Computed values

Within r²SCAN, the (201) surface of HoPd2Si (Pnma) is found to have a surface energy of 1.48 J m⁻².
vanadium monoarsenide (P6₃/mmc) was studied in r2SCAN+rVV10, where its B0 equals 113 GPa.
Within r²SCAN, aluminium arsenide (Pbca) is found to have a magnetic moment of 0.00 μ_B/atom.
Within PBEsol, a (100) slab of Ta₃₅WN₁₈ (Cm) is found to have a surface energy of 3.15 J m⁻².
Within r2SCAN+D4, Sb4Te (R-3m) is found to have a volume of 30.6 A^3/atom.
Within r²SCAN, the (113) surface of CaPb3W4O16 (P-4) is found to have a surface energy of 0.46 J m⁻².
Within r²SCAN, Ti₆C₂O (P4₂/mnm) is found to have a magnetic moment of 0.00 μ_B/atom.
Within r²SCAN, the (0001) surface of Zr12PdC8Sb8 (R-3m) is found to have a surface energy of 0.31 J m⁻².
Within r²SCAN, C at an interstitial site (Cᵢ) in Ni₃Al₂Ge (P3̄m1) is found to have an interstitial carbon binding energy of -3.09 eV, a change in cell volume induced by one extra carbon atom of 11.3 Å3 and a change in total cell magnetisation on addition of one carbon atom of 0.00 Bohr magnetons.
Within r2SCAN+rVV10, Cs₃Al₂H₃F₆ (P6₃/m) is found to have a magnetic moment of 0.00 μ_B/atom.
ScSbS₃ (Pnma) was studied in HSE06+D3, where its theoretical energy band gap equals 2.04 eV.
Within r²SCAN, K₂CaHgF₆ (R3) is found to have an enthalpy of formation of -2.91 eV atom⁻¹.
Within HSE06, FER-type zeolite silicon(IV) oxide (Immm) is found to have a theoretical minimum direct energy gap of 7.49 eV. When SiO2 (P42/mnm) is measured, the optical gap is 8.75 eV (single crystal, 290 K, optical absorption threshold).
A (112̄2) slab of Mn₂Ni₃Si (P6₃/mmc) was studied in r²SCAN, where its surface energy equals 2.19 J m⁻².
A (0001) slab of Nb₅NiGe₃ (P6₃/mcm) was studied in r²SCAN, where its work function φ equals 3.77 eV.
YBiTeO6 (P212121) was studied in HSE06, where its magnetic moment equals 0.00 μ_B/atom.
Nb₃Ga₂ (P4/mbm) was studied in r²SCAN, where its mass per unit volume equals 8.30 g/cm^3, its decomposition energy (negative if stable) equals -34 meV/atom, its atomisation energy per atom equals 5.44 eV atom⁻¹ and its D(EF) equals 0.37 per eV per atom.
Within r²SCAN, La₂HfN₂S₂ (I4₁/acd) is found to have a volume of 19.2 A^3/atom.
Ca₅Cu₂Ga₂As₄S₂ (R3m) was studied in r2SCAN+rVV10, where its E_form of the lowest-energy stoichiometric antisite pair equals 1.28 eV.
A (112̄0) slab of ZrCoSi (P6̄2m) (NSP calculation) was studied in PBEsol, where its surface energy equals 2.52 J m⁻².
The (001) surface of YPd2Cu6Au4 (Immm) was studied in BEEF-vdW, on RPBE's structures, where its energy of adsorption Ead of oxygen at the BEEF-vdW level equals 0.08 eV, its adsorption energy ΔE_ads of CO calculated with the BEEF-vdW functional equals -1.00 eV and its difference in adsorption energies (O minus CO) at the BEEF-vdW level equals 1.08 eV.
Zr₂GeSiSe₂ (Immm) was studied in r²SCAN, where its enthalpy of formation equals -1.09 eV atom⁻¹.
PbThCl₆ (P1̄) (NSP calculation) was studied in r2SCAN+rVV10, where its mass per unit volume equals 4.78 g/cm^3 and its atomisation energy per atom equals 4.27 eV atom⁻¹.
Al₃MoO₆ (R3) (start: HSE06) was studied in spin-polarised G0W0@HSE06 (with r2SCAN+U's spin-orbit coupling added), where its QP band gap Eg (G0W0/HSE06, with SOC) equals 4.88 eV, its energy separation between spin-up and spin-down conduction band minima from one-shot GW on HSE06 with spin-orbit interaction equals 0.00 eV and its offset of the lowest unoccupied d level above the conduction band edge from HSE06-based G₀W₀ including spin-orbit coupling equals 0.00 eV.